Within GW (G₀W₀@PBE), Pb1 S1 Se1 Sn1 (R3m) (remark: doubtful: the step to a band edge, which was taken from another method's bands, may not hold here) is found to have a calculated energy gap of 0.00 eV. Within PBE+rVV10L, a two-dimensional crystal of Mo1 S2 Sn1 Te2 is found to have a calculated energy gap of 0.00 eV. In the lab, unstrained Cd2Ta2O7 (Fd-3m) shows a band gap of 3.35 eV. Cd2Ta2O7 (Fd-3m) (-3% biaxial strain in the (001) plane) was studied in HSE06@PBE, where its calculated energy gap equals 3.56 eV. As measured, NiS (hexagonal NiAs-type, low-temperature phase, P63/mmc) has a band gap of 0.15 eV (single crystal, optical reflectivity). NiS (Cmc21) was studied in DFT-LDA, where its calculated energy gap equals 0.00 eV. Within B3LYP, SrPbZrHfO6 (Pm) is found to have a calculated energy gap of 5.01 eV. Within r²SCAN, Hf1 O8 Si1 Ti2 (Pmmm) is found to have a calculated energy gap of 1.73 eV. Within GGA-PBE, Co2 Ir1 Si6 (I4/mmm) is found to have a calculated energy gap of 0.00 eV. A two-dimensional crystal of Se1 Te1 Zr1 was studied in r²SCAN, where its calculated energy gap equals 0.00 eV. Within DFT-LDA, CrMn2GaN (P4/mmm) is found to have a calculated energy gap of 0.00 eV. Experimentally, unstrained TiO2 (anatase, I41/amd) has a band gap of 3.2 eV (bulk value). Within B3LYP, anatase TiO2 (I41/amd) (+1% biaxial strain in the (001) plane) is found to have a calculated energy gap of 3.80 eV. ScAlAs2 (P3m1) was studied in GW (G₀W₀@PBE), where its calculated energy gap equals 2.30 eV. Within GGA-PBEsol, Mo3Mn3IrPd (Pm) is found to have a calculated energy gap of 0.00 eV.